{"compound": "BaPbGe2O6", "space_group": "P4/mmm", "method": "PBEsol", "density ρ [g/cm³]": 8.324, "⟨dNN⟩ [angstrom]": 2.092, "unit cell dimension a [angstrom]": 3.884, "unit-cell parameter c [angstrom]": 7.747, "average nearest-neighbor distance at the 6-coordinate Ge site [angstrom]": 1.940}
{"compound": "ScInO3", "space_group": "R32", "method": "r2SCAN", "density ρ [g/cm³]": 5.594, "⟨dNN⟩ [angstrom]": 2.103, "unit cell dimension a [angstrom]": 5.423, "unit-cell parameter c [angstrom]": 14.53, "average nearest-neighbor distance at the 6-coordinate In site [angstrom]": 2.198}
{"compound": "Ti2PtSe2Te4", "space_group": "P3m1", "method": "rev-vdW-DF2", "density ρ [g/cm³]": 7.035, "⟨dNN⟩ [angstrom]": 2.662, "unit cell dimension a [angstrom]": 3.808, "unit-cell parameter c [angstrom]": 18.02, "average nearest-neighbor distance at the 6-coordinate Ti site [angstrom]": 2.700}
{"compound": "SrCaZr2O6", "space_group": "Imm2", "method": "LDA", "density ρ [g/cm³]": 5.179, "⟨dNN⟩ [angstrom]": 2.130, "unit cell dimension a [angstrom]": 5.724, "cell parameter along the b axis [angstrom]": 7.987, "unit-cell parameter c [angstrom]": 5.697, "average nearest-neighbor distance at the 6-coordinate Zr site [angstrom]": 2.078}
{"compound": "CdIBr", "space_group": "P4/nmm", "method": "PBE", "density ρ [g/cm³]": 5.334, "⟨dNN⟩ [angstrom]": 3.164, "unit cell dimension a [angstrom]": 5.209, "unit-cell parameter c [angstrom]": 7.324, "average nearest-neighbor distance at the 8-coordinate Cd site [angstrom]": 3.185}
{"compound": "Sb2GaP2As", "space_group": "P3m1", "method": "PBEsol", "density ρ [g/cm³]": 4.536, "⟨dNN⟩ [angstrom]": 2.507, "unit cell dimension a [angstrom]": 3.846, "unit-cell parameter c [angstrom]": 12.86, "average nearest-neighbor distance at the 4-coordinate Sb site [angstrom]": 2.814}
{"compound": "potassium tetrafluoroindate", "space_group": "I4/mcm", "method": "PBE", "density ρ [g/cm³]": 4.217, "unit cell dimension a [angstrom]": 5.372, "unit-cell parameter c [angstrom]": 12.55}
{"compound": "Zr2AlC MAX phase", "space_group": "P6_3/mmc", "method": "PBE", "density ρ [g/cm³]": 5.277, "⟨dNN⟩ [angstrom]": 2.487, "unit cell dimension a [angstrom]": 3.319, "unit-cell parameter c [angstrom]": 14.61, "average nearest-neighbor distance at the 3-coordinate Zr site [angstrom]": 2.295, "experiment": "density 5.3 g/cm³ (theoretical density from lattice parameters), a = 3.324, c = 14.571 Å (polycrystal, XRD)"}
{"compound": "In2GaP3", "space_group": "I-4m2", "method": "LDA", "density ρ [g/cm³]": 4.720, "⟨dNN⟩ [angstrom]": 2.441, "unit cell dimension a [angstrom]": 4.013, "unit-cell parameter c [angstrom]": 17.14, "average nearest-neighbor distance at the 4-coordinate P site [angstrom]": 2.465}
{"compound": "Ga3PAs2", "space_group": "Cm", "system": "Cm order with 50% unlike pairs", "method": "PBEsol", "density ρ [g/cm³]": 4.958, "⟨dNN⟩ [angstrom]": 2.396, "unit cell dimension a [angstrom]": 20.52, "cell parameter along the b axis [angstrom]": 3.950, "unit-cell parameter c [angstrom]": 6.839, "conventional-cell β [deg]": 109.5}
{"compound": "Ba2CuMoSe6", "space_group": "I4/m", "method": "PBEsol", "density ρ [g/cm³]": 5.939, "⟨dNN⟩ [angstrom]": 2.641, "unit cell dimension a [angstrom]": 6.440, "unit-cell parameter c [angstrom]": 12.24, "average nearest-neighbor distance at the 6-coordinate Mo site [angstrom]": 2.562}
{"compound": "Mg3Y2P4", "space_group": "P-43m", "method": "r2SCAN", "density ρ [g/cm³]": 2.583, "⟨dNN⟩ [angstrom]": 2.654, "unit cell dimension a [angstrom]": 6.221, "average nearest-neighbor distance at the 5-coordinate P site [angstrom]": 2.680}
{"compound": "ZrSnTe4", "space_group": "P-4m2", "method": "PBEsol", "density ρ [g/cm³]": 6.517, "⟨dNN⟩ [angstrom]": 2.935, "unit cell dimension a [angstrom]": 4.940, "unit-cell parameter c [angstrom]": 7.523, "average nearest-neighbor distance at the 2-coordinate Te site [angstrom]": 2.935}
{"compound": "CoRu", "space_group": "Cmcm", "method": "PBEsol", "density ρ [g/cm³]": 11.38, "⟨dNN⟩ [angstrom]": 2.392, "unit cell dimension a [angstrom]": 2.557, "cell parameter along the b axis [angstrom]": 9.339, "unit-cell parameter c [angstrom]": 3.912, "average nearest-neighbor distance at the 8-coordinate Ru site [angstrom]": 2.528}
{"compound": "As2SiWO8", "space_group": "Pm", "method": "rev-vdW-DF2", "density ρ [g/cm³]": 4.592, "⟨dNN⟩ [angstrom]": 1.740, "unit cell dimension a [angstrom]": 4.874, "cell parameter along the b axis [angstrom]": 6.787, "unit-cell parameter c [angstrom]": 5.358, "conventional-cell β [deg]": 92.24}
{"compound": "magnesiocoulsonite (MgV2O4)", "method": "PBEsol", "remark": "not the ground state", "density ρ [g/cm³]": 4.348, "⟨dNN⟩ [angstrom]": 1.965, "unit cell dimension a [angstrom]": 8.345, "average nearest-neighbor distance at the 6-coordinate V site [angstrom]": 2.008, "experiment": "density 4.31 g/cm³ (magnesiocoulsonite), a = 8.413 Å (spinel)"}